In the lab, unstrained CsPbBr3 (Pnma) shows a volume of 39.66 Å³/atom (293 K, diffraction). Within r2SCAN, orthorhombic cesium lead tribromide in Pnma (-1% uniaxial deformation along [100]) is found to have an average volume per atom of 38 Å3/atom.
hexagonal Hf$_{6}$NiSb$_{2}$ in P-62m (under biaxial strain of +1% in the (0001) plane) was studied in PET-OMat-S (machine-learned potential), where its average volume per atom equals 21 Å3/atom.